Calculated properties

compound	symmetry	case	functional	remark	result	experimental value
ZrNb2N3	Immm	-1.2% biaxial strain in the (100) plane	BLYP	-	density of states N(E) averaged over approximately EF ± 0.2 eV 0.396 states/eV per atom; elastic strain energy 5.545 meV per atom; mean in-plane normal stress in the tension-positive convention -6.088 GPa	-
Pt2SSeTe2	P3m1	-	rSCAN	-	density of states N(E) averaged over approximately EF ± 0.2 eV 0.262 states/eV per atom	-
Zr₂MoN₃	#164	uniaxial [0001] strain of -2.4%	DFT (LDA)	-	density of states N(E) averaged over approximately EF ± 0.2 eV 0.525 states/eV per atom	-
AgIn₂Ge₂	#141	-	DFT-PBE	doubtful	density of states N(E) averaged over approximately EF ± 0.2 eV 0.420 states/eV per atom	-
InAlNSb	#6	ε_biax = +1.6% in the (001) plane	PBE+D3(BJ)	-	density of states N(E) averaged over approximately EF ± 0.2 eV 0.280 states/eV per atom; elastic strain energy 4.718 meV per atom; mean in-plane normal stress in the tension-positive convention 2.358 GPa	-
NbNBr	#31	uniaxial [100] strain of +1%	rev-vdW-DF2	-	density of states N(E) averaged over approximately EF ± 0.2 eV 0.477 states/eV per atom; elastic strain energy 0.981 meV per atom; uniaxial stress σ (positive in tension) 1.357 GPa	-
SiSn	#8	ε_biax = -0.75% in the (001) plane	DFT-r2SCAN	-	density of states N(E) averaged over approximately EF ± 0.2 eV 0.031 states/eV per atom; elastic strain energy 1.204 meV per atom; mean in-plane normal stress in the tension-positive convention -0.960 GPa	-
TaHg₂	#65	-	DFT-PBEsol	-	density of states N(E) averaged over approximately EF ± 0.2 eV 0.432 states/eV per atom	-
Laves phase KBi₂	-	-	DFT-r2SCAN	doubtful	density of states N(E) averaged over approximately EF ± 0.2 eV 0.610 states/eV per atom	-
TiMo	R-3m	-	AM05	-	density of states N(E) averaged over approximately EF ± 0.2 eV 1.262 states/eV per atom; average band velocity magnitude at EF 4.257 10⁵ m/s	-
HfZrNbN₃	#107	-	DFT-r2SCAN	doubtful: the average over energy may be far from the value at the Fermi level itself, and can even change the other way	density of states N(E) averaged over approximately EF ± 0.2 eV 0.311 states/eV per atom	-
Ni₆Ge₂P	#189	-	DFT-r2SCAN	-	density of states N(E) averaged over approximately EF ± 0.2 eV 0.218 states/eV per atom	-
Mg2Tl3As3	P4mm	-	r2SCAN+rVV10	doubtful	density of states N(E) averaged over approximately EF ± 0.2 eV 0.337 states/eV per atom	-
Ge3C	P2/m	-1.2% biaxial strain in the (001) plane	DFT-r2SCAN	-	density of states N(E) averaged over approximately EF ± 0.2 eV 0.140 states/eV per atom; elastic strain energy 3.045 meV per atom; mean in-plane normal stress in the tension-positive convention -2.333 GPa	-
Mo₂RhPtAl₄	#166	external pressure of 12 GPa	DFT-PBE	-	density of states N(E) averaged over approximately EF ± 0.2 eV 1.153 states/eV per atom; max. atomic spin moment ms 0.354 μB	-
Cu2AlN2I	I-4m2	-	DFT-PBEsol	-	density of states N(E) averaged over approximately EF ± 0.2 eV 0.279 states/eV per atom	-
PtFe	#221	-	DFT-PBE	not the ground state	density of states N(E) averaged over approximately EF ± 0.2 eV 1.362 states/eV per atom; average band velocity magnitude at EF 3.176 10⁵ m/s; near-EF spin polarization -80.02 %; max. atomic spin moment ms 3.041 μB	PtFe (P4/mmm): ordered moment = 2.8 μB (for Fe)
NaTiNBr	R3m	+1% biaxial strain in the (11-20) plane	DFT-PBEsol	-	density of states N(E) averaged over approximately EF ± 0.2 eV 0.393 states/eV per atom; average band velocity magnitude at EF 1.802 10⁵ m/s; near-EF spin polarization 34.01 %; max. atomic spin moment ms 0.719 μB; elastic strain energy 1.391 meV per atom; mean in-plane normal stress in the tension-positive convention 1.511 GPa	-
SnSi3C2Ge2	Pmm2	+3% biaxial strain in the (001) plane, other dimensions held	GFN1-xTB (tight binding)	-	density of states N(E) averaged over approximately EF ± 0.2 eV 0.209 states/eV per atom; elastic strain energy 22.70 meV per atom; mean in-plane normal stress in the tension-positive convention 6.773 GPa	-
VMoS4	P-6m2	-	BLYP	-	density of states N(E) averaged over approximately EF ± 0.2 eV 0.318 states/eV per atom; near-EF spin polarization -37.75 %; max. atomic spin moment ms 0.712 μB	-
Li2VSe2	P-4m2	-	r2SCAN+rVV10	-	density of states N(E) averaged over approximately EF ± 0.2 eV 0.284 states/eV per atom; near-EF spin polarization 99.80 %; max. atomic spin moment ms 2.575 μB	-
dicopper sulfide	#216	lattice parameters set to Cu₂Se values	DFT-PBE	doubtful	density of states N(E) averaged over approximately EF ± 0.2 eV 0.104 states/eV per atom	-
MoRu₃	#187	uniaxial [112̄0] strain of +3%	rev-vdW-DF2	-	density of states N(E) averaged over approximately EF ± 0.2 eV 0.961 states/eV per atom; average band velocity magnitude at EF 4.674 10⁵ m/s	-
SnCdSe2	P4/mmm	+2.4% uniaxial strain along [001], other dimensions held	DFT-r2SCAN	doubtful: the differences between the cells may be largely numerical noise or rounding	density of states N(E) averaged over approximately EF ± 0.2 eV 0.177 states/eV per atom	-